Within MACE-MPA-0 (machine-learned potential), orthorhombic TaScO4 (space group Pnc2, No. 30) is found to have a polycrystalline shear modulus in the Voigt-Reuss-Hill approximation of 70.26 GPa and an aggregate Young's modulus Y (VRH) of 184.0 GPa.
Within DFT (PBE), monoclinic ordered Cd0.5Zn0.5S (space group Cm, No. 8) (applied [100]–[010] shear of +1.8%) is found to have an electron effective mass m* of 0.16 m_0.
A two-dimensional (2D) nanosheet of BiSbTe3 was studied in DFT (PBE), where its EA equals 4.45 eV.
Within DFT (PBE), a sheet of TiSSe (on the lattice of SnSSe) (remark: doubtful) is found to have an E_vac − E_VBM of 5.71 eV.
Within CHGNet 0.3.0 (machine-learned potential), tetragonal ordered Hg0.25Zn0.75S (space group P-4m2, No. 115) (+1.2% isotropic strain within the (001) plane) (remark: without LO-TO splitting) is found to have a top zone-centre optical mode of 286 1/cm.
cubic ordered Ta0.75Nb0.25C (space group Pm-3m, No. 221) was studied in MACE-MPA-0 (machine-learned potential), where its volume equals 11.2 Å3/atom.
cubic GeSb (space group Fm-3m, No. 225) (+1% isotropic strain within the (001) plane) was studied in RPBE+SOC, where its mean carrier speed at the Fermi energy equals 13.52 10⁵ m/s.
Measurements on CdTe (F-43m) find a volume of 34.01 Å³/atom (diffraction). Within DFT (PBE), wurtzite CdTe is found to have a volume of 36.3 Å3/atom.
L12 Pd3Sc (space group Pm-3m, No. 221) was studied in DFT (PBEsol), where its N(E) within ~0.2 eV of E_F equals 0.666 states/eV per atom, its mean carrier speed at the Fermi energy equals 3.628 10⁵ m/s, its polycrystalline shear modulus in the Voigt-Reuss-Hill approximation equals 71.34 GPa, its aggregate Young's modulus Y (VRH) equals 187.6 GPa, its c11 equals 229.2 GPa and its c12 equals 138.6 GPa.
Within r2SCAN meta-GGA, PtPdNi2Si4 (space group Pm) is found to have a volume of 13.5 Å3/atom.
As measured, Fe (Im-3m) has a volume of 11.73 Å³/atom (diffraction). Within MACE-MPA-0 (machine-learned potential), cubic Fe (space group Im-3m, No. 229) (initial space group Fmmm, No. 69) is found to have a volume of 11.9 Å3/atom.
Within MACE-MPA-0 (machine-learned potential), InFe2GaO6 (space group P-3m1) (-0.75% biaxial strain in the (10-10) plane) is found to have a strain energy of 0.687 meV atom⁻¹ and a mean in-plane stress σ_∥ (positive = tensile) of -1.252 GPa.
Within rev-vdW-DF2, tetragonal Fe2PCl (space group P4mm, No. 99) (remark: doubtful) is found to have a volume of 16.1 Å3/atom.
hexagonal Ni2PI (space group P-6m2, No. 187) was studied in vdW-DF-cx, where its volume equals 16.8 Å3/atom.
Within PBE+U, rhombohedral WEu2BaO6 (space group R-3, No. 148) is found to have a calculated band gap on the k-point mesh, which may exceed the true gap (0 if below 0.1 eV) of 1.41 eV.
In the lab, SrSe (Fm-3m) shows an optical gap of 3.73 eV (NaCl type, 300 K, absorption edge). rock-salt SrSe (space group Fm-3m) was studied in DFT (PBEsol), where its calculated band gap E_g equals 2.04 eV.
Within DFT (PBE), orthorhombic VBiSe4 (space group Cmcm, No. 63) is found to have a formation energy per atom of -0.33 eV per atom.
hexagonal MgCsCl3 (space group P6_3/mmc, No. 194) was studied in DFT (PBEsol), where its volume equals 27.6 Å3/atom.
Within DFT (PBEsol), zinc blende HfC (space group F-43m, No. 216) (uniaxial [111] strain of +2.4%) is found to have a volume of 15.7 Å3/atom.
rhombohedral NiCoO2 (space group R-3m, No. 166) (uniaxial [0001] strain of -0.75%) was studied in DFT-LDA, where its calculated band gap E_g equals 0.00 eV.
Within r2SCAN meta-GGA, tetragonal NiPtFe6 (space group P4/mmm, No. 123) is found to have a N(E) within ~0.2 eV of E_F of 0.578 states/eV per atom, a spin polarization near E_F of -57.28 % and a largest local spin magnetic moment μ_spin of 3.126 μ_B.
Ga2AlAs3 (space group I-4m2) was studied in DFT (PBE), where its volume equals 23.7 Å3/atom.
Within PET-OMat-S (machine-learned potential), trigonal GaIn2AsSb2 (space group P3m1, No. 156) (uniaxial [1-100] strain of +1%) (remark: without LO-TO splitting) is found to have a top zone-centre optical mode of 198 1/cm.
orthorhombic SnTiSe4 (space group Imma, No. 74) (-1.5% isotropic strain within the (001) plane) was studied in PET-MAD-S 1.6 (machine-learned potential), where its volume equals 24.5 Å3/atom.